Li2Ba6Pb3(P4O13)2(P2O7)2 (P-1): calculated and measured properties

Volume
- calculated, r2SCAN: 14.36 Å³/atom
- expt.: 14.18 Å³/atom (293 K, diffraction)